Simulation summary

Crystal	Space group	System	Method	Remark	Result	experiment
tetragonal KAlGe (potassium aluminum germanide)	P4/nmm, No. 129	-	LAK	-	computed E_gap 0.0 eV	-
trigonal Al2PAs	P3m1, No. 156	biaxial ε∥ = +3.6%, (0001) plane	LDA	-	computed direct band gap 1.204 eV	-
monoclinic InScSi2O7	C2, No. 5	-	HSEsol	doubtful: it includes the strain energy of another functional's geometry	E_mix (ref. Sc2Si2O7 and In2Si2O7, both C2/m) 3.898 meV per atom	-
wurtzite ZnS	P63mc, No. 186	-	PBE	-	volume per atom 20 Å^3/atom	volume 19.81 Å³/atom (diffraction)
TaMoN	P3m1	-	PBEsol	-	bulk resistivity × MFP, directional mean 6.826 10⁻¹⁶ Ω m²; bulk resistivity × MFP, basal plane 7.365 10⁻¹⁶ Ω m²; c-axis resistivity scaling figure of merit (ρ0λ) 5.955 10⁻¹⁶ Ω m²; VRH Poisson's ratio 0.338; longitudinal wave velocity of the polycrystalline aggregate 5.747 km/s; transverse acoustic velocity vT in polycrystalline form 2.844 km/s	-
zinc-blende GaSb	F-43m	-	PBEsol	-	shear modulus (VRH average) 31.02 GPa; modulus of elasticity (Hill average) 77.52 GPa; elastic stiffness constant C11 80.85 GPa; elastic stiffness constant C12 36.96 GPa; elastic stiffness constant C44 39.11 GPa; VRH Poisson's ratio 0.250	shear modulus 34.2 GPa (isotropic average of measured elastic constants), Young's modulus 76 GPa (cubic, 298 K), C11 88.34 GPa (cubic), C12 40.33 GPa (single crystal, 293 K, ultrasonic), C44 43.3 GPa (single crystal, 298 K, adiabatic), Poisson's ratio 0.248 (isotropic average of measured elastic constants)
wurtzite InP	P63mc, No. 186	-	GLLB-SC	-	hole effective mass (harmonic mean over directions) 0.233 mₑ	InP (P63mc): hole mass 0.81 m_e (nanostructure, along c, magneto-photoluminescence up to 29 T)
hexagonal close-packed Ti	-	at a pressure of 6 GPa	r2SCAN	without LO-TO splitting	maximum zone-center phonon frequency (no LO-TO splitting) 199 cm-1	-
cubic CsK2Sb (cesium potassium antimonide)	Fm-3m, No. 225	at a pressure of 6 GPa	PET-OMat-S+D3(BJ) (machine-learned potential)	-	volume per atom 31 Å^3/atom	-
Li	Im-3m	+1.6% biaxial strain in the (001) plane, other dimensions held	r2SCAN	-	electronic density of states near the Fermi level (within about 0.2 eV) 0.440 states/eV per atom; average Fermi velocity 9.328 10⁵ m/s; directionally averaged bare plasma frequency 6.891 eV; unscreened plasma energy in the basal plane 6.885 eV; Drude ħω_p (c-axis component) 6.902 eV; bulk resistivity × MFP, directional mean 9.864 10⁻¹⁶ Ω m²	unstrained Li (Im-3m): plasma energy 6.4 eV (Drude fit to optical data)
cubic Ru-Pt-Ag-Al compound RuPtAgAl	F-43m, No. 216	-	PBEsol	-	volume per atom 15 Å^3/atom	-
diamond-cubic Ge	Fd-3m	-	PBEsol	-	shear modulus (VRH average) 47.71 GPa; modulus of elasticity (Hill average) 115.7 GPa; elastic stiffness constant C11 114.1 GPa; elastic stiffness constant C12 43.64 GPa; elastic stiffness constant C44 58.45 GPa; VRH Poisson's ratio 0.213	shear modulus 56.46 GPa, Young's modulus 132 GPa, C11 126 GPa (diamond, 300 K), C12 47.9 GPa (single crystal, 293 K, ultrasonic), C44 67.1 GPa (diamond structure), Poisson's ratio 0.273 (300 K)
orthorhombic Cu-Al compound CuAl3	Cmmm, No. 65	-	EAM (force field)	-	volume per atom 16 Å^3/atom	-
ringwoodite (Mg2SiO4)	-	at a pressure of 5 GPa	PBEsol	-	computed E_gap 5.2 eV	Mg2SiO4 (forsterite, Pnma) at ambient pressure: band gap 8.8 eV (298 K, approximate value)
half-Heusler FeTaSb	-	-	PBEsol	-	volume per atom 17 Å^3/atom	-
cubic Rh-Cu-Al compound RhCuAl2	Fm-3m, No. 225	-	PBEsol	-	elastic stiffness constant C44 104.8 GPa; VRH Poisson's ratio 0.353	-